{"formula": "SrCaAu2Bi2", "sg": "P3m1, trigonal", "case": "superlattice with 2/2 periodicity", "xc": "SevenNet-0 (machine-learned potential)", "atomic volume [Å^3/atom]": 29.1}
{"formula": "In2SeS", "sg": "P4/nmm, tetragonal", "case": "superlattice with 4/4 periodicity", "xc": "PBEsol", "atomic volume [Å^3/atom]": 23.3}
{"formula": "TaNbN2", "sg": "Pbcm, orthorhombic", "case": "superlattice with 2/2 periodicity", "xc": "PBEsol", "atomic volume [Å^3/atom]": 10.4}
{"formula": "CdSiAsP", "sg": "P-4, tetragonal", "case": "superlattice with 2/2 periodicity", "xc": "HSE06", "atomic volume [Å^3/atom]": 22.5}
{"formula": "NiAs-type SnCu", "sg": "P63/mmc, hexagonal", "xc": "PBEsol", "atomic volume [Å^3/atom]": 18.3, "experiment": "volume 19.33 Å³/atom (diffraction)"}
{"formula": "In4PN2Sb", "sg": "I-4, tetragonal", "xc": "PBEsol", "atomic volume [Å^3/atom]": 21.4}
{"formula": "SrPt2Ge", "sg": "R-3m, rhombohedral", "xc": "r2SCAN", "atomic volume [Å^3/atom]": 22.1}
{"formula": "Ti4NiPt", "sg": "P4/mmm", "case": "1 + 1 superlattice", "xc": "PET-OMat-S (machine-learned potential)", "atomic volume [Å^3/atom]": 15.4}
{"formula": "chromium(III) nitride", "sg": "Pnma, orthorhombic", "xc": "r2SCAN", "atomic volume [Å^3/atom]": 8.1, "experiment": "CrN (Fm-3m): volume 8.92 Å³/atom (diffraction)"}
{"formula": "YAsTe", "sg": "Pnma, orthorhombic", "xc": "PET-MAD-S 1.6 (machine-learned potential)", "atomic volume [Å^3/atom]": 25.5}
{"formula": "Fe4PtNi", "sg": "P6/mmm, hexagonal", "xc": "EAM (force field)", "atomic volume [Å^3/atom]": 11.4}
{"formula": "ZrTiS2", "sg": "Pmma", "case": "1 + 1 superlattice", "xc": "PET-MAD-S 1.6 (machine-learned potential)", "atomic volume [Å^3/atom]": 16.5}
{"formula": "BeGa2Te4", "sg": "I-4", "xc": "BEEF-vdW", "atomic volume [Å^3/atom]": 29.9}
{"formula": "AuGaS2", "sg": "I-42d", "xc": "PET-MAD-S 1.6 (machine-learned potential)", "atomic volume [Å^3/atom]": 21.1}
{"formula": "3R-moly disulfide", "xc": "r²SCAN+rVV10", "atomic volume [Å^3/atom]": 18.0, "experiment": "volume 17.61 Å³/atom (diffraction)"}
{"formula": "CaRhSiN", "sg": "P4/nmm", "xc": "r2SCAN", "atomic volume [Å^3/atom]": 15.6}
{"formula": "Ba2Cu2BiAs", "sg": "P-6m2, hexagonal", "case": "superlattice with 1/1 periodicity", "xc": "PBEsol", "atomic volume [Å^3/atom]": 27.2}
{"formula": "Cu2AlGaO4", "sg": "P2/m", "case": "1 + 1 superlattice", "xc": "r2SCAN", "atomic volume [Å^3/atom]": 10.4}
{"formula": "TaTi", "sg": "Pmmm, orthorhombic", "case": "superlattice with 1/1 periodicity", "xc": "r2SCAN", "atomic volume [Å^3/atom]": 17.8}
{"formula": "Pt2Cu3Au3", "sg": "P2/m, monoclinic", "case": "superlattice with 1/1 periodicity", "xc": "EAM (force field)", "atomic volume [Å^3/atom]": 14.4}
{"formula": "NbSe2H", "sg": "R3m, rhombohedral", "xc": "HSE06+D3(BJ)", "atomic volume [Å^3/atom]": 15.6}
{"formula": "indium orthoniobate", "sg": "P21212, orthorhombic", "xc": "r2SCAN", "atomic volume [Å^3/atom]": 12.1, "experiment": "InNbO4 (P2/c): volume 11.96 Å³/atom (diffraction)"}
{"formula": "D019 Ti3Sn", "xc": "SevenNet-0 (machine-learned potential)", "atomic volume [Å^3/atom]": 18.0}
{"formula": "Mg4Co2Zn3Cd3", "sg": "R-3m, rhombohedral", "case": "superlattice with 2/2 periodicity", "xc": "r2SCAN", "remark": "doubtful", "atomic volume [Å^3/atom]": 17.6}
{"formula": "Sr2Cu2AlGaN2", "sg": "P21/m, monoclinic", "case": "superlattice with 2/2 periodicity", "xc": "PBEsol+D3(BJ)-ATM", "atomic volume [Å^3/atom]": 16.3}
{"formula": "SnSeS", "sg": "P3m1, trigonal", "case": "superlattice with 3/3 periodicity", "xc": "LDA", "atomic volume [Å^3/atom]": 23.2}
{"formula": "Au4In4BiSb", "sg": "P-3m1, trigonal", "case": "superlattice with 1/1 periodicity", "xc": "PET-MAD-S 1.6 (machine-learned potential)", "atomic volume [Å^3/atom]": 24.3}
{"formula": "chalcopyrite copper aluminium disulphide", "xc": "BEEF-vdW", "atomic volume [Å^3/atom]": 19.1, "experiment": "volume 18.38 Å³/atom (diffraction)"}
{"formula": "MnCr", "sg": "P4/nmm, tetragonal", "case": "superlattice with 4/4 periodicity", "xc": "BEEF-vdW", "atomic volume [Å^3/atom]": 11.2}
{"formula": "Rb2SrCaAsP", "sg": "Pm, monoclinic", "case": "superlattice with 2/2 periodicity", "xc": "r2SCAN", "atomic volume [Å^3/atom]": 36.3}
{"formula": "Ti2RuIr", "sg": "Fm-3m, cubic", "xc": "PBEsol", "atomic volume [Å^3/atom]": 14.3}
{"formula": "Al2SeS", "sg": "Cmme, orthorhombic", "case": "superlattice with 2/2 periodicity", "xc": "r2SCAN", "atomic volume [Å^3/atom]": 18.8}